[GGA-PBEsol] L10 PtCo (space group P4/mmm, no. 123): average volume per atom = 12.9 A^3/atom [measured: volume = 13.34 Å³/atom (diffraction)]
[GGA-PBEsol] magnesium cadmium zinc telluride (MgCd2Zn3Te6) (space group Cm, no. 8), -1.5% biaxial strain parallel to (010): computed lowest direct band-gap energy E_dir = 0.923 eV
[PET-OMAD-S (machine-learned potential)] PbCu8Ca4GeAs6 (space group I-42m, no. 121) (remark: without LO-TO splitting): top zone-centre optical mode = 254 cm⁻¹
[LAK] CNb2 (space group P-3m1, no. 164), lattice fixed to that of CV2: density of states N(E) averaged over approximately E_F ± 0.2 eV = 0.485 states/eV per atom, mean Fermi speed = 5.143 10⁵ m/s
[r2SCAN+rVV10] C12H20CoN2O12 (space group C2/m, no. 12), at p = 1.5 GPa: computed band gap = 0.88 eV
[CAM-B3LYP] As2SO5 (space group Cm, no. 8), at p = 5 GPa: computed band gap = 6.64 eV
[r2SCAN+rVV10] C6H6N2O5 (space group P21/c, no. 14), at p = 4 GPa: average volume per atom = 8.3 A^3/atom [measured: C6H6N2O5 (P21/c) at ambient pressure: volume = 10.14 Å³/atom (150 K, diffraction)]
[vdW-DF3-opt2] strontium gold arsenide (SrAuAs) (space group P-6m2, no. 187): density of states N(E) averaged over approximately E_F ± 0.2 eV = 0.146 states/eV per atom
[r2SCAN+rVV10] rutile SnO2 (space group P42/mnm), +3% biaxial strain in the (100) plane, other dimensions held: CBM effective mass = 0.18 m_0 [measured: unstrained SnO2 (P42/mnm): electron mass = 0.3 m_e (density-of-states)]
[GW (G₀W₀@HSE06)] sodium scandium sulfide (NaScS2) (space group R-3m, no. 166), ε_[11-20] = +3%, uniaxial: computed band gap = 3.61 eV
[r²SCAN] Ca2HfTi3Ir4 intermetallic (space group C222, no. 21): computed band gap = 0.00 eV
[PET-OMat-S (machine-learned potential)] HfMn2Ni9 intermetallic (space group P4/mmm, no. 123), +1.5% axial strain along [100] at fixed cross-section: E_strain = 1.934 meV per atom, stress along the uniaxial loading direction (positive for tension) = 3.485 GPa
[PET-OMat-S (machine-learned potential)] MoPtAgAl intermetallic (space group F-43m, no. 216): minimum optical phonon frequency ω_min at the Γ point (imaginary modes negative) = 106.0 cm⁻¹
[GGA-PBEsol] MnPd3Ni4 intermetallic (space group I4/mmm, no. 139): magnetization M = 0.86 μB per atom
[vdW-DF] CdAu2SiSe4 (space group Pmn21, no. 31): CBM effective mass = 0.45 m_0
[HSE06] strontium lead oxide (Sr2Pb3O8) (space group C2/m, no. 12): computed lowest direct band-gap energy E_dir = 2.725 eV